Q: What does LDA give for an aluminum atom occupying a silicon lattice site (AlSi) (next to 4 Si) in GeSi2 (space group P3m1, No. 156) (on 1 of 16 sublattice sites) (remark: doubtful)?
A: The net spin magnetization integrated over the cell is 0.000 μB and the largest local magnetic moment (spin contribution) is 0.000 μB.

Q: What does PET-OMat-S (machine-learned potential) give for AgAl (space group R-3m, No. 166)?
A: The cell volume per atom is 17.1 Å^3/atom.
In experiments on it, the volume is 17.18 Å³/atom (diffraction).

Q: What does r²SCAN give for a (0001)-oriented surface of Al2GeNi9 (space group P-3m1, No. 164) (6.1 Å thick) (remark: doubtful: it includes the strain energy of another functional's geometry)?
A: The surface energy σ is 2.17 J/m2.

Q: What does r²SCAN give for a nitrogen atom occupying an oxygen lattice site (NO) (4-fold site) in monoclinic hafnia (space group P21/c, No. 14) (on 1 of 16 sublattice sites)?
A: The ΔE_sub is 5.63 eV.

Q: What does SCAN give for AlCTaZr (space group P-6m2, No. 187)?
A: The average DOS within approximately ±0.4 eV of the Fermi level is 0.331 states/eV per atom.

Q: What does r²SCAN give for Al2CuRu (space group P4/mmm, No. 123)?
A: The cell volume per atom is 13.1 Å^3/atom.

Q: What does PBEsol give for a vanadium atom occupying a tantalum lattice site (site 1 of 5) in C3NbTa5 (space group Cm, No. 8) (10% V substitution)?
A: The average DOS within approximately ±0.4 eV of the Fermi level is 0.353 states/eV per atom.

Task: estimate the PBE result for the (110) surface of Ti2Cd (space group I4/mmm) (6.1 Å film).
Answer: mean nearest-neighbour distance 2.812 angstrom, film thickness measured between the outermost atomic centers 4.378 angstrom and shortest nearest-neighbor distance 2.727 angstrom

Q: What does LDA give for the (0001) surface of 4H-Ag (space group P63/mmc) (4.7 Å film) (remark: doubtful: the k-mesh, or the interpolation on it, may be too coarse)?
A: The average DOS within approximately ±0.2 eV of the Fermi level is 0.302 states/eV per atom.

Task: estimate the PBE result for M-type LuTaO4 (space group C2/c).
Answer: E_form -3.28 eV atom⁻¹

Q: What does PBEsol give for ordered In0.25Ga0.75P0.25Sb0.75 (space group Cm, No. 8)?
A: The E_form is -0.11 eV atom⁻¹.

Q: What does LDA give for the (100) surface of BaFe2P2 (space group I4/mmm) (7.6 Å film) (remark: doubtful: it includes the strain energy of another functional's geometry)?
A: The surface energy σ is 2.02 J/m2.